DFT results

Formula; Symmetry; Case; Theory; Remark; Result; experiment
In4GaP3Sb2; R3m; external pressure of 2 GPa; GGA-PBEsol; without LO-TO splitting; ω_max(Γ) 326 1/cm; -
CdZn3SeTe3; R3m; -; N12; -; bulk modulus 48 GPa; -
andalusite (Al2SiO5); -; -; HSE; -; calculated electronic band gap 6.83 eV; band gap 9.2 eV (andalusite, 300 K, normal-incidence specular reflectance)
CsRbMg2P2; P4mm; -; GGA-PBEsol; -; "frequency of the lowest Γ-point optical mode (negative values denote imaginary frequencies) 65.71 1/cm; average high-frequency dielectric constant 6.557; mean long-wavelength refractive index 2.561"; -
Mg3AlGaO6; R3m; -; GGA-PBEsol; -; atomic volume 10.9 A^3/atom; -
Ta2NiIrPt2Zn2; C222; -; HSE; -; atomic volume 14.6 A^3/atom; -
Li4AgCl5; R3m; ε = +2% along [1-100], all other strain components zero; HSE12s; -; calculated electronic band gap 4.39 eV; -
TiWInC; P-6m2; -; r²SCAN; -; atomic volume 14.6 A^3/atom; -
TaNb4Mo; Cmmm; uniaxially strained by +2% along [100]; GGA-PBEsol; without LO-TO splitting; ω_max(Γ) 231 1/cm; -
Ti2Zn; P-62m; -; HSE; doubtful: it relaxed to a cell whose proportions differ from the given one's by over 8%; "elastic stiffness c33 208.4 GPa; elastic stiffness c44 70.09 GPa; νH 0.267; polycrystalline longitudinal elastic wave velocity vl 6.031 km s⁻¹; polycrystalline shear wave velocity 3.400 km s⁻¹; θD from the mean sound velocity 442.4 K"; -
chalcopyrite copper aluminum sulfide; I-42d; -; GGA-PBEsol; -; atomic volume 18.0 A^3/atom; volume 18.38 Å³/atom (diffraction)
Pt3Te5Se; R3; -; rVV10; -; atomic volume 25.8 A^3/atom; -
Rh2PdAuNi4Ge4; I4mm; -; GGA-PBEsol; -; frequency of the lowest Γ-point optical mode (negative values denote imaginary frequencies) 64.18 1/cm; -
trilithium antimonide; Fm-3m; [110], [001] shear strain component = +1.2%; r²SCAN; -; "ΔE vs. the undeformed cell 0.398 meV atom⁻¹; σ_shear 0.607 GPa"; -
MnCo2Pd; P4mm; external pressure of 3 GPa; r²SCAN; -; relative volume variation -1.818 %; -
Pb2TiSe2S2; Fmm2; on the lattice of Cd2TiSe2S2; mTASK; -; calculated electronic band gap 0.15 eV; -